Computed values

Compound & Symmetry & Functional & Volume [Å³ per atom] & expt. \\
\hline
Cs$_3$YbS$_3$O$_{12}$ & No. 9 & r2SCAN meta-GGA & 18.9 & Cs3YbS3O12 (R3c): volume 18.53 Å³/atom (diffraction) \\
CdK$_2$CsH$_5$ & No. 140 & r2SCAN meta-GGA & 20.6 & - \\
C$_4$H$_{22}$Cl$_3$O$_{10}$Pr & No. 2 & r²SCAN+rVV10 & 9.3 & volume 9.70 Å³/atom (293 K, diffraction) \\
ZnNi$_2$Sc & No. 139 & r2SCAN meta-GGA & 13.4 & - \\